Q: What does MS2 give for fluorite-type SrCl2 in Fm-3m?
A: The lattice constant a is 6.979 Å.
Experiment gives it a = 6.977 Å (fluorite type).

Q: What does optB86b-vdW give for β-sodium ferrite?
A: The calculated bandgap is 1.6 eV.

Task: estimate the r2SCAN0 result for Ti2InC MAX phase.
Answer: bulk modulus K 152 GPa
Experiment gives Ti2InC (P63/mmc) a bulk modulus of 148 GPa (211 MAX phase, hexagonal, powder, 300 K, high-pressure synchrotron XRD in DAC).

Q: What does HSEsol give for orthorhombic PbVO2(SeO3)F in Pbca?
A: The lattice constant a is 8.098 Å, the cell parameter along the b axis is 12.865 Å and the unit-cell parameter c is 9.772 Å.
Experimentally, PbVO2(SeO3)F (Pbca) has a = 8.147, b = 13.026, c = 9.812 Å (293 K, diffraction, on the paper's own axes).

Q: What does r2SCAN meta-GGA give for hexagonal TaFe2 in P63/mmc?
A: The lattice constant a is 4.862 Å and the unit-cell parameter c is 7.909 Å.
In the lab, it shows a = 4.852, c = 7.896 Å (MgZn2 type (C14)).

Q: What does OFR2 give for antifluorite magnesium plumbide?
A: The volume per atom is 26 Å³/atom.
When Mg2Pb (Fm-3m) is measured, the volume is 26.62 Å³/atom (diffraction).

Q: What does vdW-DF2 give for orthorhombic LaAu in Pnma?
A: The volume per atom is 31 Å³/atom.

Q: What does OFR2 give for monoclinic Ga2S3 in Cc (remark: without LO-TO splitting)?
A: The top zone-centre optical mode is 396 cm-1.
Measurements on it find a highest zone-centre phonon of 407 cm⁻¹ (powder, Raman scattering).

Task: estimate the LAK result for Li2MoO3(TeO3) in P21/c.
Answer: volume per atom 13 Å³/atom
Experimentally, it has a volume of 12.17 Å³/atom (293 K, diffraction).

Q: What does DFT (PBE) give for δ-AuSn in P63/mmc?
A: The heat of formation is -0.2 eV atom⁻¹.
When it is measured, the formation enthalpy is -30.5 kJ/mol (hexagonal, 298 K).

Task: estimate the vdW-DF-cx result for Ti5Ge3 in P63/mcm.
Answer: lattice constant a 7.509 Å and unit-cell parameter c 5.152 Å
When it is measured, a = 7.552, c = 5.234 Å (Mn5Si3 type (D8_8), X-ray diffraction).

Q: What does DFT (PBEsol) give for NiAs-type PtPb?
A: The volume per atom is 22 Å³/atom.
In experiments on it, the volume is 21.49 Å³/atom (diffraction).

Task: estimate the revPBE result for tetragonal tungsten oxytetrachloride (WOCl4) in I4.
Answer: calculated bandgap 2.0 eV

Task: estimate the PBE0 result for Rb2Cu2TiS4 in P42/mcm.
Answer: calculated bandgap 3.3 eV
Measurements on it find a band gap of 2.19 eV (optical absorption).

Q: What does MS2 give for α-diplatinum silicide?
A: The volume per atom is 15 Å³/atom.
Experiment gives it a volume of 15.49 Å³/atom (diffraction).

Q: What does PBE0 give for orthorhombic bixbyite manganese(III) oxide?
A: The calculated bandgap is 3.0 eV.
As measured, Mn2O3 (ζ, perovskite, P-1) has a band gap of 0.45 eV (direct).